DFT results

According to DFT-PBEsol, Pb₂SbVO₆ [#38] ([010] axis strained uniaxially by +2%) has a net magnetic moment μ of 0.1 μ_B/atom.

According to PBE+U, TiVO4 [P21/m] (-3% biaxial strain in the (100) plane) (remark: doubtful: the cells may differ in a second way, such as a distortion that only some of them made, so their differences needn't come from the stated change) has a computed band gap Eg of 1.5 eV.

At the DFT-PBE level, rock-salt CsF [Fm-3m] shows an orientationally averaged electronic relative permittivity εr,∞ of 2.288, a mean long-wavelength refractive index of 1.513 and a refractive index difference ne − no of 0.000. When it is measured, the electronic permittivity is 2.16 (293 K) and the refractive index is 1.472 (cubic, single crystal, at 1000 nm, 298 K).

At the DFT-PBEsol level, InSe [#62] shows a volume of 26 A^3/atom.

At the DFT (LDA) level, a sheet of ZrMoSe2Te2 shows a ⟨dNN⟩ of 2.626 Å, a geometric thickness (center to center of the outermost atoms) of 3.592 Å, a length of lattice vector a of 3.542 Å, a lattice constant b of 6.054 Å and a mean Mo-site bond distance (CN = 6) of 2.650 Å.

At the DFT-PBEsol level, Pb3Sn2TiO9 [Pm] (+1.6% biaxial strain in the (001) plane) shows an electron effective mass of 0.48 mₑ.

At the MACE-MPA-0 (machine-learned potential) level, CrAlHfN₃ [#107] shows a formation energy per atom of -1.1 eV/atom.

According to PET-OMat-S (machine-learned potential), Cu₂SbBr [#156] has an elastic modulus C44 of 15.35 GPa, an isotropic Poisson ratio (VRH) of 0.356, a speed of sound (longitudinal, polycrystalline) of 3.312 km s⁻¹, a transverse acoustic velocity vT in polycrystalline form of 1.565 km s⁻¹ and a Debye temperature ΘD from the average sound velocity of 184.3 K.